Formula & Space group & System & Method & Remark & Work function [eV] & lab value \\
\hline
Cu2NiCo2 & #71 & (001)-oriented surface, 12.4 Å film & DFT-LDA & - & 4.10 & - \\
CoHfSi & #216 & (110)-oriented surface, 4.1 Å film & GGA-PBE & - & 3.49 & - \\
copper & - & (111) slab, about 10 Å thick, with Ni for the outermost Cu & GGA-PBE & - & 4.83 & - \\
iron selenide & #129 & two-dimensional structure, 2 layers & GGA-PBE & doubtful & 4.33 & FeSe (P4/nmm): work function 5.05 eV (on the (001) face, by laser photoemission, on a cleaved crystal) \\